Within HSE06 hybrid DFT, LiMg4GaO6 in C2/m, no. 12 is found to have a calculated least direct gap of 6.18 eV, a density of 4.10 g/cm³ and an energy above competing phases of 19 meV/atom.
Within r²SCAN+U, LiFe3O5 in P21, no. 4 is found to have a volume of 13.6 Å³/atom.
Within r2SCAN meta-GGA, GdMoO3 in Pnma, no. 62 is found to have a calculated least direct gap of 1.05 eV.
Within r²SCAN+U, with Eu²⁺ and U = 5 eV, Na2EuSiO4 in I-42m, no. 121 is found to have a position of the lowest empty 4f level by r2SCAN+U of 12.1 eV and a position of the highest filled 4f level by r2SCAN+U of 1.4 eV.
KTi4As5 in P-6m2 was studied in GGA-PBEsol, where its volume equals 19.1 Å³/atom.
As measured, Pb (Fm-3m) has a volume of 30.33 Å³/atom (diffraction). Pb in Fm-3m was studied in r2SCAN meta-GGA, where its volume equals 31.2 Å³/atom.
Within r2SCAN meta-GGA, CaMgAl in Imma, no. 74 (non-spin-polarized) is found to have a volume of 24.3 Å³/atom.
Within r²SCAN+U, BaMn3O4 in P21, no. 4 is found to have a calculated band gap of 1.17 eV.
Within HSEsol, Ruddlesden-Popper Ba2SnO4 in I4/mmm is found to have a magnetic moment of 0.00 μB/atom.
Within PBEsol+DMFT at 600 K with a fixed double counting, L21 Mn2CrAl in Fm-3m (double counting: fixed, kelvin: 600) is found to have a magnetic ions' share of the states at the poorer edge of the gap by DMFT, taken as 0 if there is no gap or a wide band sets it of 0.0 %.
Within HSE06+D3, KLa2Cl5 in I4/mcm is found to have a formation energy of -2.34 eV/atom.
Within PBEsol+DMFT at 600 K with a fixed double counting, Fe4NiP in P-3m1, no. 164 (double counting: fixed, kelvin: 600) is found to have a magnetic ions' share of the states at the poorer edge of the gap by DMFT, taken as 0 if there is no gap or a wide band sets it of 0.0 %.
TiOSe in Pmmn, no. 59 was studied in HSE06 hybrid DFT, where its calculated least direct gap equals 1.82 eV.
Within HSE06 hybrid DFT, PbPdF6 in R-3, no. 148 is found to have a calculated band gap of 3.35 eV.
Mn2Ge in P63/mmc, no. 194 was studied in r2SCAN meta-GGA, where its lead of parallel spins over the best other order equals -58 meV per magnetic atom.
Within r²SCAN+U, Cs5Co2O7 in Cmce is found to have a volume of 23.7 Å³/atom.
BiCoAsO6 in C2 was studied in r2SCAN meta-GGA, where its largest atomic moment equals 0.71 μB, its magnetisation equals 0.00 T and its lead of parallel spins over the best other order equals -1 meV per magnetic atom.
Li2ScAlO4 in I-4m2, no. 119 was studied in r2SCAN meta-GGA, where its volume equals 9.0 Å³/atom.
LuBC2 in Pbam, no. 55 was studied in r2SCAN meta-GGA, where its density equals 9.04 g/cm³, its energy above competing phases equals 283 meV/atom, its cohesive energy equals 6.64 eV/atom and its states at Fermi level equals 0.17 per eV per atom.
Within r2SCAN meta-GGA, CaLuAgTe3 in R3m, no. 160 is found to have a magnetic moment of 0.00 μB/atom.
BaMgHgAs2 in P3m1, no. 156 was studied in r²SCAN+rVV10, where its formation energy equals -0.87 eV/atom.
Gd2Ir3Pt in R-3m, no. 166 was studied in r2SCAN meta-GGA, where its magnetic moment equals 2.37 μB/atom.
As measured, PbTiO3 (P4mm) has a density of 7.72 g/cm³ (ceramic). tetragonal lead(II) titanate was studied in r²SCANh, where its calculated least direct gap equals 3.99 eV, its density equals 7.64 g/cm³ and its energy above competing phases equals -22 meV/atom.
Within r2SCAN meta-GGA, Li3Fe5O12 in R3, no. 146 (remark: the magnetic order is undecided) is found to have a magnetic moment of 0.00 μB/atom.